Simulation summary

With HSE06+D3, we obtain for γ-TiAl (P4/mmm) a spin moment of Ti of 0.95 μB.

Calculations on magnetoplumbite-type barium hexaferrite with PBE+U yield a spin moment of Fe of 3.86 μB and a spin moment of O of 0.38 μB. Experiment gives it an ordered moment of 4.27 μB (single crystal, for Fe, 4 K, single-crystal neutron diffraction).

With DFT-PBEsol, we obtain for EuAuSb (P63/mmc, No. 194) a formation energy of -0.89 eV/atom.

With HSEsol, we obtain for hexagonal LaBr3 (P63/m) a lattice constant a of 7.954 Å and a lattice constant c of 4.453 Å. Experiment gives it a = 7.97, c = 4.51 Å (Y(OH)3 type).